First-principles data

At the DFT (r2SCAN) level, trigonal CsK<sub>2</sub>ScP<sub>2</sub>O<sub>8</sub> (No. 164) shows an electronic contribution to the dielectric constant from r2SCAN of 2.85.

At the DFT (PBE) level, BaHfF6 (Cmme) shows a density of 5.78 g/cm3, a decomposition energy ΔE<sub>d</sub> (compound minus competing phases) of -15 meV/atom and a crystal binding energy relative to isolated atoms of 5.76 eV per atom.

According to r2SCAN+U+rVV10, trigonal VO<sub>2</sub>H<sub>2</sub> (No. 164) has a net magnetic moment μ of 0.00 μ_B/atom.

At the DFT (r2SCAN) level, trigonal GaAu<sub>2</sub>Mg<sub>2</sub> (No. 164) shows a net magnetic moment μ of 0.00 μ_B/atom.

At the r2SCAN+U level, cubic CrCoKF<sub>6</sub> (No. 216) shows a largest atomic magnetic moment of 2.65 Bohr magnetons, a magnetic polarization J of 0.57 T and an energy of the lowest non-ferromagnetic order relative to the ferromagnetic state of 9.3 meV per magnetic atom.

At the r2SCAN+rVV10 level, triclinic LiHSO<sub>4</sub> (No. 1) shows a volume of 10.0 Å3/atom.

At the r2SCAN+rVV10 level, trigonal PtRb<sub>2</sub>Br<sub>6</sub> (No. 164) shows a volume of 31.5 Å3/atom.

According to DFT (r2SCAN), rhombohedral Co<sub>3</sub>Ni<sub>3</sub>S<sub>8</sub> (No. 166) has a net magnetic moment μ of 0.17 μ_B/atom.

At the HSE06 with spin-orbit coupling level, trigonal LaLi<sub>3</sub>Sb<sub>2</sub> (No. 164) shows a calculated band gap E<sub>g</sub> of 0.24 eV.

According to DFT (r2SCAN), hexagonal Ti<sub>6</sub>Si<sub>2</sub>B (No. 189) has a modulus of elasticity in shear of 112 GPa and an elastic modulus of 271 GPa.

According to hybrid DFT (HSE06), trigonal HfSiPS<sub>2</sub> (No. 164) has a calculated minimum direct energy gap of 1.85 eV.

At the r2SCAN+U+rVV10 level, triclinic V<sub>3</sub>Cl<sub>5</sub>F (No. 2) shows a volume of 20.1 Å3/atom.

According to r2SCANh, tetragonal AlCd<sub>2</sub>PN<sub>4</sub> (No. 82) has a calculated band gap E<sub>g</sub> of 2.70 eV.

At the the free ion's multiplets level, Sm5CuBi3 (P-62m) shows an effective paramagnetic moment μ<sub>eff</sub> of the isolated f-electron ion at 300 K of 1.6 Bohr magnetons.

At the DFT (r2SCAN) level, HfIr3B4 (P63/m) shows a formation energy of -0.56 eV per atom.

According to r2SCAN+rVV10, rhombohedral Tl<sub>2</sub>Cs<sub>3</sub>Cl<sub>9</sub> (No. 167) has a calculated band gap E<sub>g</sub> of 2.57 eV.

At the DFT (PBEsol) level, orthorhombic ZrYb<sub>2</sub>S<sub>4</sub> (No. 65) shows a non-f band gap (PBEsol, valence from the Hubbard-I limit) of 1.1 eV.

According to DFT (r2SCAN), rhombohedral Sn<sub>2</sub>YTlS<sub>4</sub> (No. 166) has a formation energy of -1.04 eV per atom.

At the DFT (r2SCAN) level, hexagonal Ti<sub>2</sub>Hf (No. 191) shows a density of 8.04 g/cm3, a crystal binding energy relative to isolated atoms of 5.25 eV per atom and a N(E<sub>F</sub>) of 0.77 per eV per atom.

At the r2SCAN+rVV10 level, tetragonal V<sub>4</sub>SeS<sub>8</sub>I<sub>4</sub> (No. 129) shows a net magnetic moment μ of 0.00 μ_B/atom.

According to hybrid DFT (HSE06), tetragonal TcClF<sub>3</sub> (No. 118) has a calculated minimum direct energy gap of 3.02 eV.

According to DD-r2SCANH with spin-orbit coupling, monoclinic ZrAg<sub>7</sub>F<sub>15</sub> (No. 8) has a calculated band gap E<sub>g</sub> of 1.43 eV.

According to DFT (r2SCAN), orthorhombic CoTaSi (No. 62) (spin-restricted) has a modulus of elasticity in shear of 150 GPa and an elastic modulus of 377 GPa.

According to r2SCAN+U, tetragonal MnCuRbF<sub>6</sub> (No. 115) has a density of 4.18 g/cm3, a decomposition energy ΔE<sub>d</sub> (compound minus competing phases) of 63 meV/atom and a N(E<sub>F</sub>) of 0.13 per eV per atom.

At the r2SCAN+U level, triclinic Tc<sub>3</sub>Cr<sub>3</sub>La<sub>5</sub>O<sub>18</sub> (No. 1) shows a density of 6.61 g/cm3 and a decomposition energy ΔE<sub>d</sub> (compound minus competing phases) of 34 meV/atom.

According to r2SCAN+U, hexagonal MnO (No. 194) has a volume of 11.0 Å3/atom. Measurements on MnO (Fm-3m) find a volume of 10.97 Å³/atom (diffraction).

At the DFT (r2SCAN) level, LaFeSbO6 (P1) shows a largest atomic magnetic moment of 3.13 Bohr magnetons, a magnetic polarization J of 0.00 T and an energy of the lowest non-ferromagnetic order relative to the ferromagnetic state of -1 meV per magnetic atom.

According to hybrid DFT (HSE06), rhombohedral MnCl<sub>3</sub> (No. 148) has a net magnetic moment μ of 1.00 μ_B/atom.

According to r2SCAN+rVV10, monoclinic ZnCd<sub>2</sub>I<sub>6</sub> (No. 6) (spin-restricted) has a formation energy of -0.65 eV per atom.

According to DFT (PBE), rhombohedral Re<sub>5</sub>WTa<sub>4</sub> (No. 166) has a formation energy of -0.32 eV per atom.

At the DFT (r2SCAN) level, orthorhombic Cs<sub>3</sub>(OH)<sub>3</sub>·2H<sub>2</sub>O (No. 38) shows a high-frequency dielectric constant ε<sub>∞</sub> of 2.59.

At the PBEsol+DMFT at 600 K with a fixed double counting, paramagnetic level, tetragonal Pt<sub>7</sub>FeCa<sub>2</sub>P<sub>3</sub> (No. 119) (double counting: fixed, kelvin: 600) shows an E<sub>g</sub> (DMFT, paramagnetic) of 0.0 eV, a DMFT long-time local moment along one axis in the paramagnetic state, maximum over sites of 2.9 Bohr magnetons and a maximum DMFT instantaneous local moment √⟨m_z²⟩ of 3.03 Bohr magnetons.